| Compound | Symmetry | Case | Method | Mean atomic volume [Å³ per atom] | expt. |
|---|---|---|---|---|---|
| ZnSe | P63mc | - | DFT (PBE) | 23.6 | ZnSe (F-43m): volume 22.55 Å³/atom (diffraction) |
| hexagonal close-packed Mo | - | - | DFT (PBE) | 16.1 | Mo (Im-3m): volume 15.58 Å³/atom (diffraction) |
| InSbS2 | P-6m2 | - | PET-MAD-S 1.6 (machine-learned potential) | 26.1 | - |
| Al3GaAs4 | P-43m | - | DFT (r2SCAN) | 22.9 | - |
| Al7As4Sb3 | R3m | -1.5% biaxial strain in the (0001) plane | DFT (PBE) | 25.7 | - |
| GaAl2 | P-3m1 | +3% uniaxial strain along [0001] | DFT (r2SCAN) | 16.7 | - |
| AgAlCl4 | P-42c | - | DFT (PBE) | 30.8 | - |
| ordered Ga0.5Al0.5As0.5Sb0.5 | P3m1 | at 0.5 GPa | PBEsol+D3(BJ) | 24.8 | - |